AgGaSeTe (P3m1), (11-20) surface, 7.7 Å film
functional: GGA-PBEsol
calculated lowest direct band-gap energy E_dir: 1.186 eV

orthorhombic tridymite (silica) (C222_1, no. 20), (110)-oriented surface, film 4.4 angstroms in thickness
functional: HSE06@PBE
calculated lowest direct band-gap energy E_dir: 7.240 eV
measured: bulk SiO2 (P42/mnm): optical gap 8.75 eV (single crystal, 290 K, optical absorption threshold)